Calculated properties

crystal & space group & system & expt. & theory & remark & result \\
\hline
NiAl2 & P-3m1, trigonal & (11-20) slab, thickness t = 4.2 Å & - & PBEsol & - & average nearest-neighbor distance ⟨d_NN⟩ 2.426 angstrom; geometric slab thickness excluding atomic radii 2.948 angstrom; shortest interatomic distance d_min 2.377 angstrom \\
NaSnN & P6_3mc, hexagonal & - & - & HSE06 & - & theoretical width of the largest electronic gap close to E_F 1.786 eV; theoretical energy gap between occupied and unoccupied states 1.786 eV \\
SnPbZrTiO6 & Pmm2, orthorhombic & - & - & LDA+U & - & reciprocal of the direction-averaged inverse hole effective mass 0.461 m₀ \\
ScAlN2 & Pna21 & (010) surface, 13.7 Å film & - & LDA & doubtful: it includes the strain energy of another functional's geometry & surface energy γ 2.1 J m-2 \\
zinc-blende ZnTe & - & (110) slab, thickness t = 12.9 Å & ZnTe (zincblende, F-43m): electron affinity 3.53 eV (300 K) & RPBE & - & conduction band minimum below the vacuum level 3.1 eV \\
InBi & P4/nmm, tetragonal & (100) slab, thickness t = 7.5 Å & - & WC & doubtful: it includes the strain energy of another functional's geometry & surface energy γ 0.5 J m-2 \\
HfZrO4 & I41/a & (110) surface, 7.1 Å film & - & PBEsol & - & ionization potential 5.8 eV \\
GdNi5 & P6/mmm, hexagonal & - & - & PBEsol+U & - & theoretical bandgap 0.0 eV \\
LiAg2 & P-3m1, trigonal & (0001) slab, thickness t = 20.5 Å & - & PBE & - & theoretical bandgap 0.0 eV \\
TiVGe2Si2 & F222, orthorhombic & neutral vanadium vacancy (Vac_V), 36-atom host supercell & - & r2SCAN & - & density of states within about 0.4 eV of the Fermi energy 0.381 states/eV per atom \\
ordered In0.8Al0.2As & R3m, rhombohedral & (11-20) slab, thickness t = 8.5 Å & - & PBEsol & - & average nearest-neighbor distance ⟨d_NN⟩ 2.568 angstrom; geometric slab thickness excluding atomic radii 7.090 angstrom; shortest interatomic distance d_min 2.436 angstrom \\
ZrSiO4 & - & (110) thin film, with a thickness of about 9 Å & - & HSE06@PBE & - & theoretical bandgap 6.4 eV \\
C & - & O on a lattice site (O_C) in a sheet, 1 of 32 replaced & - & HSE03 & - & ionization potential 4.2 eV \\
B1 ZrN & - & - & volume 11.99 Å³/atom (diffraction) & PET-MAD-S 1.6 (machine-learned potential) & - & volume per atom 12 A^3/atom \\
ordered Zr0.5Ti0.5N & R-3m, rhombohedral & (11-20) slab, thickness t = 9.3 Å & - & PBEsol & - & surface energy γ 2.8 J m-2 \\
ordered Sc0.5In0.5N & R-3m, rhombohedral & O-for-N substitution (O_N), 1 of 14 replaced & - & mBJ & - & theoretical width of the largest electronic gap close to E_F 2.925 eV; theoretical energy gap between occupied and unoccupied states 0.000 eV \\